Calculated properties

[GGA-PBE] Li1 Na1 Se1 (#216), -1.5% biaxial strain in the (001) plane: V/N = 22 A^3/atom
[PET-OMat-S (machine-learned potential)] calcite (CaCO3), +1.6% biaxial strain in the (0001) plane: V/N = 13 A^3/atom [expt.: unstrained CaCO3 (R-3c): volume = 12.25 Å³/atom (295 K, diffraction)]
[GGA-PBE] K4Na4SiGe3As8 (C2), -2.4% biaxial strain in the (001) plane: V/N = 28 A^3/atom
[EAM (force field)] Al2 Cu1 Ni1 (#10), +0.5% biaxial strain in the (001) plane (remark: doubtful: it relaxed to a cell whose proportions differ from the given one's by over 8%): V/N = 14 A^3/atom
[PET-MAD-S 1.6 (machine-learned potential)] SnGe9Si6 (P3m1): V/N = 22 A^3/atom
[vdW-DF-cx] 2H-SnS2 (P-3m1), +1% biaxial strain in the (0001) plane: V/N = 23 A^3/atom
[MEAM (force field)] Cu1 Pt1 (#123), at 6 GPa: V/N = 13 A^3/atom
[PET-MAD-S 1.6 (machine-learned potential)] Al8P3As5 (Cm), Cm order with 54% unlike pairs: V/N = 22 A^3/atom
[SCAN] CuCrHfSe4 (P2/m), +2% uniaxial strain along [001]: V/N = 21 A^3/atom
[GFN1-xTB (tight binding)] Ge1 Hf1 N8 Si4 (#160), -1% biaxial strain in the (10-10) plane: V/N = 10 A^3/atom
[GGA-PBEsol] Ca4 Hf1 N4 (#2), -1% biaxial strain in the (100) plane: V/N = 16 A^3/atom
[GGA-PBE] Cu1 O1 S1 Zn1 (#47): V/N = 15 A^3/atom